At the PBEsol level, Zn₄S₂SeTe (space group Pmm2) (remark: doubtful) shows a hole effective mass (harmonic mean over directions) of 0.269 m_e.

At the PBE+D3(BJ) level, Mg₂PCl (space group R3m) (remark: doubtful: the gap is so narrow that the bands may be inverted) shows a hole effective mass (harmonic mean over directions) of 0.359 m_e.

According to rev-vdW-DF2, ordered W₀.₂₅Mo₀.₇₅Te₂ (space group Imm2) (under biaxial strain of -1.2% in the (001) plane) has a hole effective mass (harmonic mean over directions) of 1.491 m_e, a strain energy Es of 2.381 meV/atom and a mean in-plane stress σ∥ (positive = tensile) of -1.218 GPa.

At the rVV10 level, MoAsF (space group R3m) (+2.25% uniaxial strain along [1-100], other dimensions held) (remark: doubtful) shows a hole effective mass (harmonic mean over directions) of 1.923 m_e.

At the WC level, the zinc gallium aluminum oxide Zn₂GaAl₃O₈ (space group R3̄m) (cell parameters taken from Zn₂InAl₃O₈) (remark: doubtful) shows a hole effective mass (harmonic mean over directions) of 0.783 m_e.

According to PBEsol, ordered Sn₀.₅Ge₀.₅O₂ (space group P321) (external pressure of 0.5 GPa) (remark: doubtful: two programs disagree under PBEsol) has a hole effective mass (harmonic mean over directions) of 1.665 m_e.

At the PBEsol level, Cs₂Tl₂I₃Cl₃ (space group R3m) shows a hole effective mass (harmonic mean over directions) of 0.661 m_e.

At the PW91 level, the gallium aluminum arsenide Ga₅AlAs₆ (space group P3m1) (under biaxial strain of -1.2% in the (0001) plane) shows a hole effective mass (harmonic mean over directions) of 0.117 m_e.

At the LAK level, ordered Ga₀.₅Al₀.₅N (space group P3m1) (under biaxial strain of -1.2% in the (0001) plane) shows a hole effective mass (harmonic mean over directions) of 0.755 m_e.

According to LDA, Cu₃TeS₃Cl (space group R3m) (under biaxial strain of +0.5% in the (112̄0) plane) has a hole effective mass (harmonic mean over directions) of 0.877 m_e.

At the PBE level, ordered Mg₀.₃₇₅Zn₀.₆₂₅O (space group P3m1) (uniaxial strain ε = +2% along [11̄00]) shows a hole effective mass (harmonic mean over directions) of 0.853 m_e, a strain energy Es of 1.932 meV/atom and a uniaxial stress (+ tensile, − compressive) of 2.198 GPa.

According to PBE, In₂Si₂O₇ (indium disilicate) (space group Fd3̄m) has a hole effective mass (harmonic mean over directions) of 1.672 m_e.

According to PBE, InGa2AlP4 (space group Pm) (-1% uniaxial strain along [001]) has a hole effective mass (harmonic mean over directions) of 0.268 m_e, a strain energy Es of 0.848 meV/atom and a uniaxial stress (+ tensile, − compressive) of -1.161 GPa.

At the PBE level, cubic cadmium telluride ([110] axis strained by +2.4%, remaining dimensions unchanged) shows a hole effective mass (harmonic mean over directions) of 0.200 m_e, a strain energy Es of 3.298 meV/atom and a uniaxial stress (+ tensile, − compressive) of 1.321 GPa. In the lab, unstrained CdTe (F-43m) shows a hole mass of 0.72 mₑ (of the heavy hole).

At the PBE level, Mg₂PBr (space group R3m) (under biaxial strain of -3% in the (112̄0) plane) (remark: doubtful) shows a hole effective mass (harmonic mean over directions) of 0.337 m_e.

At the PBE level, the potassium lanthanum zirconium oxide KLaZr₂O₆ (space group Amm2) shows a hole effective mass (harmonic mean over directions) of 1.473 m_e.

At the PBE+D3(BJ) level, Bi2O2ICl (space group Pmn21) (remark: doubtful) shows a hole effective mass (harmonic mean over directions) of 1.868 m_e.

According to PBEsol, SnSi5C6 (space group P3m1) has a hole effective mass (harmonic mean over directions) of 0.606 m_e.

According to AM05, ordered Ge₁.₅Si₁.₅N₄ (space group R3) (shear strain of +3% between the [0001] and [112̄0] directions) (remark: doubtful) has a hole effective mass (harmonic mean over directions) of 1.226 m_e.

At the PBE level, zinc-blende AlP (space group F-43m) (+0.8% biaxial strain in the (111) plane) shows a hole effective mass (harmonic mean over directions) of 0.344 m_e, a strain energy Es of 1.464 meV/atom and a mean in-plane stress σ∥ (positive = tensile) of 1.441 GPa.

At the PBE level, GeSc₂Se₂Te₂ (space group I4̄m2) shows a hole effective mass (harmonic mean over directions) of 0.266 m_e.

At the PBEsol level, the lithium tin tungsten oxide Li₂SnWO₆ (space group P4/m) (external pressure of 5 GPa) shows a hole effective mass (harmonic mean over directions) of 1.716 m_e.

According to LDA, NiSnI6 (space group R3) (remark: doubtful: the gap is so narrow that the bands may be inverted) has a hole effective mass (harmonic mean over directions) of 0.992 m_e.

According to vdW-DF-C09, the gallium aluminum oxide GaAlO₃ (space group Cm) (under biaxial strain of -1.6% in the (001) plane) has a hole effective mass (harmonic mean over directions) of 3.342 m_e.